DFT results

| formula | space group | system | observed | functional | remark | cell volume per atom [Å^3/atom] |
|---|---|---|---|---|---|---|
| Cu1 La1 Si1 | P-6m2 | - | Cu1 La1 Si1 (P63/mmc): volume 21.41 Å³/atom (diffraction) | revTPSS | - | 21 |
| Cu1 Fr2 I6 Mo1 | Fm-3m | at 1 GPa | - | r²SCAN+rVV10 | not the ground state | 36 |
| spinel MgIn2Se4 | - | - | - | r²SCAN+D3(BJ)-ATM | - | 26 |
| Cd2AsI | I-42d | at 1 GPa | - | hybrid DFT (HSE06) | - | 33 |
| MgHfN2 | R-3m | -1% uniaxial strain along [0001] | - | DFT (PBEsol) | - | 11 |
| In2AlBi3 | Cm | - | - | DFT (r2SCAN) | - | 29 |
| KSnO3 | P4mm | - | - | DFT (PBEsol) | - | 17 |
| Zr2ZnAl3 | R-3m | - | - | DFT (PBEsol) | - | 17 |
| Ag1 Ga2 Ti2 Zn1 | P-6m2 | at 12 GPa | - | PET-OMAD-S (machine-learned potential) | - | 14 |
| Ca2 Cu1 O4 | I4/mmm | - | - | hybrid DFT (HSE06) | - | 12 |
| Al1 Br6 Lu1 | C2 | - | - | rVV10 | - | 30 |
| Cd1 Mg1 S3 Sn1 | P3m1 | +1% biaxial strain in the (11-20) plane | - | DFT (PBEsol) | - | 21 |
| As1 Ga3 Sb2 | P3m1 | - | - | DFT (r2SCAN) | - | 27 |
| Al1 Cu1 Nb1 W1 | Pmm2 | - | - | BEEF-vdW | - | 16 |
| In2 Nb5 V1 | I4/mmm | - | - | HISS | - | 18 |
| Ga1 In5 Se6 | Cm | - | - | rVV10 | - | 29 |
| Se2 Sn1 Te2 Zn2 | P2 | at 2 GPa | - | HISS | - | 27 |
| RuGa2 | Fddd | at 3 GPa | - | PET-MAD-S 1.6 (machine-learned potential) | - | 14 |
| rock-salt AgCl | Fm-3m | +0.8% uniaxial strain along [111] | unstrained AgCl (Fm-3m): volume 21.33 Å³/atom (diffraction) | DFT (r2SCAN) | - | 21 |
| C1 Ge3 | R3m | -1.5% uniaxial strain along [11-20] | - | DFT (PBEsol) | - | 17 |
| Ir1 K1 S2 | R3m | +1.5% uniaxial strain along [0001] | - | hybrid DFT (HSE06) | - | 20 |
| As1 B2 P1 | P-4m2 | at 12 GPa | - | DFT (PBEsol) | - | 12 |
| Ba1 Hf1 Sb2 | R-3m | - | - | PET-OMat-S (machine-learned potential) | - | 33 |
| Al7 As2 P5 | R3m | - | - | SevenNet-l3i5+D3(BJ) (machine-learned potential) | - | 21 |